First-principles data

* Ge2ZrSnO6 in P4/mmm: SevenNet-l3i5 (machine-learned potential) formation energy -1.45 eV atom⁻¹
* PbZnS₂ in P3m1: DFT-LDA volume 24.5 Å^3/atom
* TaMnGa₂ in Cmmm: DFT (PBEsol) calculated density 10.66 g/cm3, mean nearest-neighbour distance 2.663 Å, lattice constant a 5.480 Å, unit-cell parameter b 10.92 Å, lattice constant c 3.908 Å, ⟨d_NN⟩ (Ta site, 12-fold coordination) 2.766 Å
* Ni₂AgCu in Fm3̄m: WC total magnetic moment per atom 0.07 μ_B/atom
* GaPO₄ in I4̄: SevenNet-0 (machine-learned potential) volume 15.7 Å^3/atom [observed: GaPO4 (P3121): volume = 12.60 Å³/atom (173 K, diffraction)]
* K₂BaSnO₄ in C2/m, (100) biaxial strain, ε = +1.2%: DFT (PBEsol) lattice constant a 12.33 Å, unit-cell parameter b 3.488 Å, lattice constant c 6.560 Å, calculated density 4.737 g/cm3, mean nearest-neighbour distance 2.313 Å, shortest Sn–neighbor distance in the first coordination shell 2.057 Å
* cubic BaMoO₃: DFT (r2SCAN) ν (Hill average) 0.279, longitudinal sound velocity v_l (polycrystalline) 6.809 km/s, speed of sound (shear waves, polycrystal) 3.770 km/s, Debye temperature from elastic constants 529.3 K
* Cs₂HgSe in Fm3̄m, keeping the Cs₂HgTe lattice: PET-OMAD-S+D3(BJ) (machine-learned potential) arithmetic mean of the Voigt and Reuss shear moduli 7.25 GPa, Young's modulus (Voigt–Reuss–Hill average) 17.86 GPa, elastic tensor component C11 16.90 GPa, elastic tensor component C12 8.23 GPa, elastic tensor component C44 10.21 GPa, ν (Hill average) 0.232
* ZrO₂ in Pbcn: DFT (r2SCAN) volume 12.5 Å^3/atom [observed: ZrO2 (P21/c): volume = 11.72 Å³/atom (diffraction)]
* CoNiAl in Cm, +1% biaxial strain in the (001) plane: DFT (PBE) lattice constant a 12.48 Å, unit-cell parameter b 2.812 Å, lattice constant c 4.037 Å, calculated density 6.802 g/cm3, mean nearest-neighbour distance 2.436 Å, shortest Co–neighbor distance in the first coordination shell 2.417 Å
* In₃GaAs₂P₂ in P4̄m2: MACE-MPA-0+D3(BJ) (machine-learned potential) arithmetic mean of the Voigt and Reuss shear moduli 26.10 GPa, Young's modulus (Voigt–Reuss–Hill average) 69.20 GPa, elastic tensor component C11 106.3 GPa, elastic tensor component C12 31.91 GPa, elastic tensor component C13 56.26 GPa, elastic tensor component C33 96.02 GPa
* cubic perovskite YAlO3 in Pm-3m, at 20 GPa: DFT-LDA volume 9.0 Å^3/atom [observed: YAlO3 (P63/mmc) at ambient pressure: volume = 12.34 Å³/atom (diffraction)]
* ScAl₃O₆ in Cm: MACE-MPA-0+D3(BJ) (machine-learned potential) arithmetic mean of the Voigt and Reuss shear moduli 65.34 GPa, Young's modulus (Voigt–Reuss–Hill average) 175.3 GPa
* Ta₃Nb₅N₈ in P3m1, (0001) biaxial strain, ε = +1.5%: DFT (r2SCAN) lattice constant a 2.992 Å, lattice constant c 22.94 Å, calculated density 10.45 g/cm3, mean nearest-neighbour distance 2.241 Å, shortest Nb–neighbor distance in the first coordination shell 2.242 Å, longest Nb bond length in the first coordination shell 2.254 Å
* B2 ErZn in Pm3̄m, +2% [110] uniaxial strain, lateral dimensions fixed: DFT (PBEsol) near-Fermi-level density of states (DOS, window half-width ≈ 0.2 eV) 2.410 states/eV per atom, mean Fermi speed 1.230 10⁵ m/s, degree of spin polarisation around E_F -75.00 %, highest spin magnetic moment among all atomic sites 2.433 μB, E_strain 2.755 meV/atom, uniaxial stress (+ tensile, − compressive) 2.074 GPa
* cubic perovskite GeTiO₃: r2SCAN+rVV10 calculated VBM–CBM gap 2.41 eV
* Li₂GeS₃ in Cc: PET-OMat-S+D3(BJ) (machine-learned potential) volume 19.5 Å^3/atom
* LaAu₂Si₂ in I4/mmm: DFT (PBE) ρλ along the c-axis 15.43 10⁻¹⁶ Ω m²
* Fe₄Ni₃ in Immm, (001) biaxial strain, ε = -3.6%: DFT (PBEsol) total magnetic moment per atom 1.65 μ_B/atom
* InSbSe3 in R3m: PBE+D3(BJ) formation energy -0.39 eV atom⁻¹
* Li2Be2CTe in P4mm, at 5 GPa: PW91 near-Fermi-level density of states (DOS, window half-width ≈ 0.2 eV) 0.164 states/eV per atom
* Li₂CdSiTe₄ in I4̄, +6.75% [100]/[001] shear strain: DFT (PBE) (remark: doubtful) CBM effective mass 0.62 m_e
* AuSbTe₂ in R3m: DFT (PBE) volume 27.8 Å^3/atom
* Pb₂Si in Imm2: DFT-LDA volume 32.7 Å^3/atom